Simulation summary

AgP$_2$O$_6$ (Pmc2$_1$)
functional: r2SCAN meta-GGA
max. atomic moment: 0.45 μ_B
saturation magnetisation μ_0M_s: 0.00 T
energetic preference for ferromagnetism over the lowest-lying alternative ordering: -81.2 meV per magnetic atom

GdGaH (Cmcm)
functional: r2SCAN meta-GGA
max. atomic moment: 6.92 μ_B
saturation magnetisation μ_0M_s: 0.00 T
absolute spin polarisation at the Fermi level: 0.0 %
energetic preference for ferromagnetism over the lowest-lying alternative ordering: -9 meV per magnetic atom

La4NiSnSb3 (Immm)
functional: r2SCAN meta-GGA
max. atomic moment: 0.51 μ_B
saturation magnetisation μ_0M_s: 0.00 T
absolute spin polarisation at the Fermi level: 0.0 %
energetic preference for ferromagnetism over the lowest-lying alternative ordering: -5 meV per magnetic atom

Be2ReO3(CN)3 (R3)
functional: r2SCAN meta-GGA
max. atomic moment: 0.58 μ_B
saturation magnetisation μ_0M_s: 0.00 T
energetic preference for ferromagnetism over the lowest-lying alternative ordering: -36 meV per magnetic atom

LaCrO4 (P6222)
functional: r2SCAN+U
max. atomic moment: 0.77 μ_B
saturation magnetisation μ_0M_s: 0.11 T
energetic preference for ferromagnetism over the lowest-lying alternative ordering: 1 meV per magnetic atom

VRuPt (Cmmm)
functional: r2SCAN meta-GGA
max. atomic moment: 0.69 μ_B
saturation magnetisation μ_0M_s: 0.11 T
absolute spin polarisation at the Fermi level: 30 %

K2TcCl6 (Fm-3m)
functional: r2SCAN+rVV10
max. atomic moment: 2.06 μ_B
saturation magnetisation μ_0M_s: 0.00 T
energetic preference for ferromagnetism over the lowest-lying alternative ordering: -13 meV per magnetic atom

Ca$_2$TiTaO$_6$ (P2$_1$/c)
functional: r2SCAN meta-GGA
max. atomic moment: 0.51 μ_B
saturation magnetisation μ_0M_s: 0.00 T
absolute spin polarisation at the Fermi level: 0.0 %
energetic preference for ferromagnetism over the lowest-lying alternative ordering: -7 meV per magnetic atom

Mn$_7$Cu$_2$Bi$_8$ (P-3m1)
functional: r2SCAN+rVV10
max. atomic moment: 4.10 μ_B
saturation magnetisation μ_0M_s: 0.81 T
absolute spin polarisation at the Fermi level: 56 %
energetic preference for ferromagnetism over the lowest-lying alternative ordering: 96 meV per magnetic atom

MnPdGa (P6$_3$/mmc)
functional: r2SCAN+rVV10
max. atomic moment: 3.99 μ_B
saturation magnetisation μ_0M_s: 1.07 T
absolute spin polarisation at the Fermi level: 1 %
energetic preference for ferromagnetism over the lowest-lying alternative ordering: 44 meV per magnetic atom

KLaNbMoO$_6$ (C2/m)
functional: r2SCAN meta-GGA
max. atomic moment: 1.39 μ_B
saturation magnetisation μ_0M_s: 0.00 T
energetic preference for ferromagnetism over the lowest-lying alternative ordering: -119 meV per magnetic atom

iron(III) oxide (Fe$_2$O$_3$) (C2/m)
functional: r2SCAN+U
max. atomic moment: 3.96 μ_B
experiment: Fe2O3 (α, corundum, R-3c): ordered moment = 5 μB (for Fe, approximate, neutron diffraction)

MnPdF$_4$ (Cmmm)
functional: HSE06 hybrid DFT
max. atomic moment: 4.24 μ_B
saturation magnetisation μ_0M_s: 0.42 T

Hg$_2$CoSe$_3$ (P-4m2)
functional: r2SCAN meta-GGA
max. atomic moment: 2.33 μ_B
saturation magnetisation μ_0M_s: 0.00 T
energetic preference for ferromagnetism over the lowest-lying alternative ordering: -117 meV per magnetic atom

ScAl (P4/mmm)
functional: r2SCAN meta-GGA
max. atomic moment: 0.25 μ_B
saturation magnetisation μ_0M_s: 0.00 T
absolute spin polarisation at the Fermi level: 0.0 %
energetic preference for ferromagnetism over the lowest-lying alternative ordering: -6 meV per magnetic atom

KNiRuO$_4$ (P2$_1$/m)
functional: r2SCAN+U
remark: the magnetic order is undecided
max. atomic moment: 1.56 μ_B
saturation magnetisation μ_0M_s: 0.12 T
absolute spin polarisation at the Fermi level: 100 %
energetic preference for ferromagnetism over the lowest-lying alternative ordering: -118.4 meV per magnetic atom

HfCoCuGa (P3m1)
functional: r2SCAN meta-GGA
max. atomic moment: 1.32 μ_B
saturation magnetisation μ_0M_s: 0.22 T
absolute spin polarisation at the Fermi level: 30 %
energetic preference for ferromagnetism over the lowest-lying alternative ordering: 11 meV per magnetic atom

PuNb2Si2Sb2 (I4/mmm, no. 139)
functional: DFT (PBE)
max. atomic moment: 5.36 μ_B
saturation magnetisation μ_0M_s: 0.48 T
absolute spin polarisation at the Fermi level: 43 %
energetic preference for ferromagnetism over the lowest-lying alternative ordering: 1 meV per magnetic atom

La$_2$MgMnO$_6$ (I4/m)
functional: DFT (PBE)
max. atomic moment: 2.37 μ_B
saturation magnetisation μ_0M_s: 0.00 T
energetic preference for ferromagnetism over the lowest-lying alternative ordering: -11 meV per magnetic atom

Rb$_2$AgNiF$_6$ (I4/mmm)
functional: r2SCAN+U
max. atomic moment: 1.62 μ_B
saturation magnetisation μ_0M_s: 0.08 T
energetic preference for ferromagnetism over the lowest-lying alternative ordering: 7 meV per magnetic atom

MnCoIrSi (P2$_1$/m)
functional: r2SCAN meta-GGA
max. atomic moment: 3.47 μ_B
saturation magnetisation μ_0M_s: 1.18 T
absolute spin polarisation at the Fermi level: 87 %
energetic preference for ferromagnetism over the lowest-lying alternative ordering: 55 meV per magnetic atom

strontium manganite (SrMnO$_3$) (P6$_3$/mmc)
functional: r2SCAN meta-GGA
max. atomic moment: 2.37 μ_B
saturation magnetisation μ_0M_s: 0.00 T
energetic preference for ferromagnetism over the lowest-lying alternative ordering: -171 meV per magnetic atom
experiment: SrMnO3 (cubic perovskite, Pm-3m): ordered moment = 2.6 μB (for Mn)

Ba4CaIn2Sb (I4/mcm)
functional: DFT (PBEsol)
max. atomic moment: 0.03 μ_B
saturation magnetisation μ_0M_s: 0.02 T
absolute spin polarisation at the Fermi level: 2 %

Ti4MnBeSi2 (I4/mcm)
functional: r2SCAN meta-GGA
max. atomic moment: 2.53 μ_B
saturation magnetisation μ_0M_s: 0.00 T
absolute spin polarisation at the Fermi level: 0.0 %
energetic preference for ferromagnetism over the lowest-lying alternative ordering: -7 meV per magnetic atom

manganese sesquioxide (Mn$_2$O$_3$) (C2/c)
functional: r2SCAN+U
max. atomic moment: 3.43 μ_B
saturation magnetisation μ_0M_s: 1.76 T
energetic preference for ferromagnetism over the lowest-lying alternative ordering: 9 meV per magnetic atom
experiment: Mn2O3 (Pbca): ordered moment = 4.2 μB (for Mn, 2 K, neutron powder diffraction)

Ca3EuN2H2 (R3m, no. 160)
functional: r2SCAN meta-GGA
remark: the magnetic order is undecided
max. atomic moment: 6.60 μ_B
saturation magnetisation μ_0M_s: 0.62 T
energetic preference for ferromagnetism over the lowest-lying alternative ordering: 0.0 meV per magnetic atom

NiZrI$_6$ (R3)
functional: r2SCAN+rVV10
remark: the magnetic order is undecided
max. atomic moment: 1.43 μ_B
saturation magnetisation μ_0M_s: 0.08 T
energetic preference for ferromagnetism over the lowest-lying alternative ordering: 0.0 meV per magnetic atom

CsFeO(SeO3) (P21)
functional: DFT (PBE)
max. atomic moment: 3.21 μ_B
saturation magnetisation μ_0M_s: 0.00 T
energetic preference for ferromagnetism over the lowest-lying alternative ordering: -489 meV per magnetic atom

Al$_3$MoO$_6$ (R-3)
functional: r2SCAN+U
max. atomic moment: 1.58 μ_B
saturation magnetisation μ_0M_s: 0.00 T

Cs$_2$Co$_2$O$_5$ (C2/m)
functional: r2SCAN+U
max. atomic moment: 2.24 μ_B
saturation magnetisation μ_0M_s: 0.45 T

NbMnAs (Pnma)
functional: DFT (PBE)
max. atomic moment: 2.02 μ_B
saturation magnetisation μ_0M_s: 0.00 T
absolute spin polarisation at the Fermi level: 0.0 %
energetic preference for ferromagnetism over the lowest-lying alternative ordering: -53 meV per magnetic atom

Cr3OsO8 (Cmmm)
functional: r2SCAN meta-GGA
max. atomic moment: 2.07 μ_B
saturation magnetisation μ_0M_s: 0.00 T
absolute spin polarisation at the Fermi level: 0.0 %
energetic preference for ferromagnetism over the lowest-lying alternative ordering: -36 meV per magnetic atom